DFT results

Experiment gives unstrained SnTe (Fm-3m) a shear modulus of 20.8 GPa (isotropic average of measured elastic constants) and a Young's modulus of 51.2 GPa (ultrasonic pulse echo).
Q: What does PET-MAD-S 1.6 (machine-learned potential) give for hexagonal SnTe (P63/mmc, #194) (fixed PbTe cell)?
A: The Hill shear modulus is 18.91 GPa, the isotropic Young's modulus in the Voigt–Reuss–Hill (VRH) scheme is 46.87 GPa, the elastic tensor component C11 is 47.29 GPa, the elastic tensor component C12 is 19.06 GPa, the elastic tensor component C13 is 20.10 GPa and the elastic tensor component C33 is 57.56 GPa.

Q: What does DFT (r2SCAN) give for trigonal Co2Ga2Sn (P-3m1, #164)?
A: The near-Fermi-level density of states (DOS, window half-width ≈ 0.2 eV) is 0.697 states/eV per atom, the Hill shear modulus is 64.80 GPa, the isotropic Young's modulus in the Voigt–Reuss–Hill (VRH) scheme is 169.2 GPa, the elastic tensor component C11 is 234.6 GPa, the elastic tensor component C12 is 106.8 GPa and the elastic tensor component C13 is 82.60 GPa.

Q: What does rVV10 give for triclinic C5H4As2O3Se2 (P-1, #2) (pressure: 2 GPa)?
A: The harmonic average of the effective mass of holes over crystal directions is 1.290 m0.

Task: estimate the DFT (LDA) result for Mg2Zn4SeTe5 (P3m1).
Answer: volume per atom 27.8 Å³/atom

Task: estimate the optB88-vdW result for rhombohedral RuInF6 (R-3m, #166) (remark: not the ground state).
Answer: magnetization M 0.38 μB/atom

Q: What does HISS give for orthorhombic Ta3SiC (Cmcm, #63)?
A: The volume per atom is 14.0 Å³/atom.

Task: estimate the MS-PBEl result for tetragonal Ta2NbMo5 (I4/mmm, #139).
Answer: near-Fermi-level density of states (DOS, window half-width ≈ 0.2 eV) 0.523 states/eV per atom

Q: What does SevenNet-0 (machine-learned potential) give for orthorhombic RuFeIr4 (Pmmm, #47)?
A: The compression modulus is 283 GPa.

Task: estimate the DFT (LDA) result for tetragonal CuSn2Zn3O6 (P4mm, #99).
Answer: volume per atom 13.4 Å³/atom

Task: estimate the DFT (r2SCAN) result for orthorhombic Cu2GeTe3 (Imm2, #44) (pressure: 2 GPa).
Answer: compression modulus 65 GPa

Q: What does DFT (r2SCAN) give for cubic Ti3Te (Pm-3n, #223) (+1% uniaxial deformation along [001])?
A: The near-Fermi-level density of states (DOS, window half-width ≈ 0.2 eV) is 1.435 states/eV per atom, the E(ε) − E(0) is 1.012 meV atom⁻¹ and the uniaxial stress σ (positive in tension) is 1.721 GPa.

Q: What does rev-vdW-DF2 give for orthorhombic TaMoIrRh (Pmmm, #47)?
A: The volume per atom is 15.2 Å³/atom.